Within B3LYP, ZrTi3O8 [Immm] is found to have a calculated band gap of 3.76 eV.

Within r²SCAN+rVV10, the hafnium tantalum nickel silicide Hf2TaNiSi4 [Pm, no. 6] is found to have a density of states within about 0.2 eV of the Fermi level of 0.403 states/eV per atom.

cubic sodium bismuthide was studied in DFT-r2SCAN, where its density equals 4.199 g/cm³, its mean distance to the nearest neighbour equals 3.293 Å, its lattice constant a equals 7.604 Å and its mean distance from the Na site to its 8 nearest neighbours equals 3.293 Å. In experiments on Na3Bi (hexagonal, P63/mmc), the density is 3.7 g/cm³ (calculated density).

Within DFT-PBE, the barium titanium tin oxide Ba2TiSnO6 [P4/mmm, no. 123] (uniaxial strain ε = +1.2% along [001]) is found to have a volume of 13.9 Å³/atom.

Ga3PAs2 [Imm2, no. 44] was studied in PET-OMat-S (machine-learned potential), where its volume equals 22.8 Å³/atom.

the strontium calcium oxide SrCaO2 [P-6m2, no. 187] (uniaxial strain ε = -1% along [1-100]) was studied in WC, where its calculated band gap equals 3.08 eV.

Within DFT-PBEsol, intermetallic Y2Li2MgSn [P-6m2, no. 187] is found to have a density of states within about 0.2 eV of the Fermi level of 0.926 states/eV per atom.

the gallium scandium indium nitride GaScInN3 [Imm2, no. 44] was studied in PET-OMAD-S (machine-learned potential), where its energy of formation equals -0.64 eV/atom.

Within DFT-PBE, the strontium gallium aluminum silicide SrGaAl2Si [P-3m1, no. 164] (uniaxial strain ε = -2% along [1-100]) is found to have a volume of 23.4 Å³/atom.

Within DFT-PBE, LiFe6Ge3Si [R3m, no. 160] (-3.6% strain along [0001], no Poisson relaxation) is found to have a mean distance to the nearest neighbour of 2.387 Å, a shortest distance from Li to its first shell of neighbours of 2.356 Å and a longest distance from Li to its first shell of neighbours of 2.358 Å.

the lead hafnium niobium oxide Pb2HfNbO6 [P4/mmm, no. 123] ((110) plane strained biaxially by -1.2%) was studied in MACE-MPA-0 (machine-learned potential), where its energy relative to the unstrained cell equals 3.074 meV/atom and its mean in-plane stress, positive in tension equals -2.953 GPa.

B2 TiRu [Pm-3m] (at 4.5 GPa) was studied in DFT-PBE, where its volume equals 14.3 Å³/atom. Measurements on TiRu (Pm-3m) at ambient pressure find a volume of 14.42 Å³/atom (diffraction).

anatase-type zirconia was studied in DFT-PBE, where its mean electron mass equals 0.64 m_e.

NiAs-type chromium antimonide was studied in DFT-PBEsol, where its energy of formation equals 0.15 eV/atom. Measurements on CrSb (P63/mmc) find a formation enthalpy of -5.999 kJ/mol, or -0.03109 eV/atom (powder, 298 K, high-temperature direct synthesis calorimetry).

Mg4S2SeTe [Cmmm, no. 65] was studied in DFT-PBEsol, where its density equals 3.769 g/cm³, its mean distance to the nearest neighbour equals 2.693 Å, its lattice constant a equals 7.719 Å, its lattice constant b equals 10.88 Å, its lattice constant c equals 3.860 Å and its mean distance from the Mg site to its 6 nearest neighbours equals 2.727 Å.

the tin zirconium titanium oxide Sn2ZrTiO6 [P4mm, no. 99] (at 8 GPa) was studied in DFT-PBE, where its lattice constant a equals 5.536 Å, its lattice constant c equals 4.265 Å, its density equals 6.003 g/cm³, its mean distance to the nearest neighbour equals 1.997 Å, its shortest distance from O to its first shell of neighbours equals 1.735 Å and its longest distance from O to its first shell of neighbours equals 2.077 Å.